First-principles data

Experiment gives LaC2 (I4/mmm) a density of 5.35 g/cm³ (α, tetragonal, X-ray). r2SCAN gives tetragonal lanthanum dicarbide a density of 5.26 g/cm³, an energy above competing phases of -24 meV/atom, a cohesive energy of 6.71 eV/atom and a states at Fermi level of 0.33 per eV per atom.
r2SCAN+rVV10 gives Ni2TaTe2 (space group Pnma) a mismatch between the filled Ni d states and palladium's of 0.47 eV.
r2SCAN predicts that Br9Cs3N2 (space group Cm) has a volume of 40.9 Å³ per atom.
r2SCAN gives LiRb2Sb2Sc (space group Ibam) a net moment of 0.00 μB per atom.
G0W0 from r2SCAN, before the exciton gives Ca2NO3P (space group Pnma) a calculated band gap by G0W0, before the exciton of 6.57 eV.
r2SCAN predicts that Al2As2GeTe (space group R3m) has a volume of 24.5 Å³ per atom.
Experimentally, KAsO3 (Pbcn) has a volume of 15.79 Å³/atom (100 K, diffraction). r2SCAN gives potassium metaarsenate (space group Pbcn) a volume of 16.0 Å³ per atom.
When AgBiS2 (alloy, Fm-3m) is measured, the band gap is 0.79 eV (photothermal deflection spectroscopy). HSE06 gives silver bismuth sulfide (space group R-3m) a calculated band gap of 1.11 eV.